First-principles data

Within HSE06, Rb3MnCr4Sb2O14 (P-1) is found to have a calculated E_g^dir of 3.63 eV.

Within r2SCAN, α-MoO3 (Pnma) is found to have a calculated E_g^dir of 3.26 eV. As measured, MoO3 (orthorhombic alpha-MoO3, Pnma) has a smallest direct gap of 3.2 eV (nanostructure, diffuse reflectance spectroscopy).

PbS (No. 166) was studied in HSE06, where its calculated E_g^dir equals 0.50 eV. Experimentally, PbS (rocksalt, Fm-3m) has a smallest direct gap of 0.41 eV (300 K).

Within HSE06, Sb5O6Cl3 (No. 167) is found to have a calculated E_g^dir of 3.62 eV, a calculated band gap including spin-orbit coupling of 3.50 eV, a mass per unit volume of 4.70 g cm⁻³ and an energy above the convex hull of competing phases of 161 meV/atom.

Within HSE06, HgGaO2 (C2/m) is found to have a calculated E_g^dir of 1.35 eV and a calculated band gap including spin-orbit coupling of 0.12 eV.

Rb(HNO3)3(NO3) (No. 146) was studied in HSE06, where its calculated E_g^dir equals 5.37 eV and its calculated band gap including spin-orbit coupling equals 5.37 eV.

Ba2Cu2ThSe5 (C2/m) was studied in HSE06, where its calculated E_g^dir equals 1.67 eV, its calculated band gap including spin-orbit coupling equals 1.49 eV, its mass per unit volume equals 6.33 g cm⁻³ and its energy above the convex hull of competing phases equals -17 meV/atom.

Within HSE06, Li2MgSnSe4 (No. 4) is found to have a calculated E_g^dir of 2.74 eV and a calculated band gap including spin-orbit coupling of 2.63 eV. When Li2MgSnSe4 (orthorhombic diamond-like, Pmn21) is measured, the band gap is 2.62 eV (powder, 300 K, UV-vis-NIR diffuse reflectance). When Li2MgSnSe4 (orthorhombic) is measured, the band gap is 2.62 eV.